| compound | symmetry | case | theory | result | experiment |
|---|---|---|---|---|---|
| GaPSe4 | I-4, tetragonal | (001) biaxial strain, ε = -3.6% | RPBE | hole mass (harmonic mean over directions) 0.836 m_e; energy relative to the unstrained cell 4.429 meV/atom; mean in-plane stress, positive in tension -0.603 GPa | - |
| MnFePt6 | P4/mmm, tetragonal | - | DFT (PBEsol) | energy of formation -0.26 eV/atom | - |
| W3Mo2 | C2/m, monoclinic | (001) biaxial strain, ε = +1.6% | DFT (PBEsol) | volume 15.8 Å³/atom | - |
| Fe3Ni3AlSb | Amm2, orthorhombic | (001) biaxial strain, ε = -1.5% | DFT (PBEsol) | longest distance from Al to its first shell of neighbours 2.642 Å; strain normal to the (001) plane 1.324 % | - |
| KFeHf2O6 | Pmmm, orthorhombic | - | DFT (PBEsol) | energy of formation -2.61 eV/atom | - |
| WVN2 | Imm2, orthorhombic | - | PET-OMat-S (machine-learned potential) | volume 9.5 Å³/atom | - |
| Fe2CoPd | P4mm, tetragonal | using the Fe2CoNi cell parameters | RPBE | density of states within about 0.4 eV of the Fermi level 0.972 states/eV per atom; spin polarisation near the Fermi level -64.32 %; largest spin moment on one atom 2.884 μB | - |
| Janus SnSSe | - | (0001) biaxial strain, ε = -0.75% | PET-MAD-S 1.6+D3(BJ) (machine-learned potential) | volume 24.2 Å³/atom | - |
| perovskite KZnF3 | Pm-3m | - | DFT (r2SCAN) | volume 13.3 Å³/atom | volume 13.29 Å³/atom (diffraction) |
| ZrCoP | F-43m, cubic | - | DFT (PBE) | elastic constant C44 75.79 GPa; Poisson's ratio (Hill average) 0.289; longitudinal speed of sound in a polycrystal 6.525 km/s; transverse speed of sound in a polycrystal 3.554 km/s; elastic Debye temperature 474.1 K | - |
| RhCu | R-3m, rhombohedral | - | PET-OMat-S (machine-learned potential) | energy relative to the Pmma structure -47.91 meV/atom | - |
| ScAl3O6 | P-3m1, trigonal | P = 12 GPa | DFT (PBE) | lattice constant a 3.085 Å; lattice constant c 11.47 Å; density 3.896 g/cm³; mean distance to the nearest neighbour 1.874 Å; shortest distance from Al to its first shell of neighbours 1.781 Å; longest distance from Al to its first shell of neighbours 1.997 Å | - |